First-principles data

[RPA, on RPBE's structures] Li-Pt-Sn compound Li2PtSn (space group F-43m), (111) surface plane, sites: 1: RPA adsorption energy of H = -0.35 eV
[DD-r2SCANH with spin-orbit coupling] Sn9Cd11Li18AsHS39 (space group P1): calculated band gap = 3.5 eV
[DFT-r2SCAN] nickel palladium silicide (Ni7PdSi8) (space group P-1), (011) surface plane, no spin: E_surf = 1.8 J/m^2
[DFT-r2SCAN] CaB5C2N2H3 (space group Cmc21): ρ_calc = 2.13 g/cm^3, decomposition energy (negative if stable) = 82 meV atom⁻¹, cohesive energy = 5.59 eV per atom
[DFT-r2SCAN] K3ScV2O8 (space group P-3m1): atomic volume = 15 Å3/atom [measured: volume = 15.36 Å³/atom (293 K, diffraction)]
[r2SCAN+rVV10] Sn3Pt4Zr3Y2K2Te4 (space group I-4m2): formation energy from the elements = -1.2 eV per atom
[DFT-r2SCAN] Pt-Zn compound Pt2Zn (space group P2/m), (100) surface plane: electron work function = 5.1 eV
[DFT-r2SCAN] Ni-Rh-Cu compound Ni6RhCu (space group Fm-3m): ρ_calc = 9.66 g/cm^3, decomposition energy (negative if stable) = 30 meV atom⁻¹, cohesive energy = 4.63 eV per atom, electronic DOS g(EF) = 1.03 per eV per atom
[DFT-r2SCAN] ordered Mg0.75Zn0.25O (space group Cmmm): calculated minimum vertical gap between the valence and conduction bands = 3.79 eV
[DFT-r2SCAN] Mg-Zn compound Mg2Zn (space group P-3), (0001) surface plane: electron work function = 3.9 eV
[DFT-r2SCAN] IrRu3Te6Se2 (space group R-3): magnetic moment = 0.0 μB/atom
[DFT-r2SCAN] Ti-Ni-Pt-Zn compound TiNi2Pt10Zn3 (space group P4/mmm), (101) surface plane (remark: on the TiNiPt5Zn side of (101), O next to Ti, H to Pt and Ti): activation barrier Ea for H2O(ads) dissociation calculated with the r2SCAN functional = 0.40 eV, transition-state energy ETS for dissociative adsorption of H2O (r²SCAN) = -0.65 eV
[r2SCAN+rVV10] Tl-Bi compound TlBi2 (space group P6/mmm), (21-30) surface plane: E_surf = 0.5 J/m^2
[r2SCAN+rVV10] Ba8Si2Te7 (space group P2/c), V_Te⁰: total magnetic moment difference (cell with one vacancy minus perfect cell) = 0.99 μ_B
[DFT-r2SCAN] La4GeS2 (space group Cmcm), (023) surface: electron work function = 2.6 eV
[r2SCAN+rVV10] scandium zirconium germanide (ScZrGe2) (space group I41md): bulk modulus B = 115 GPa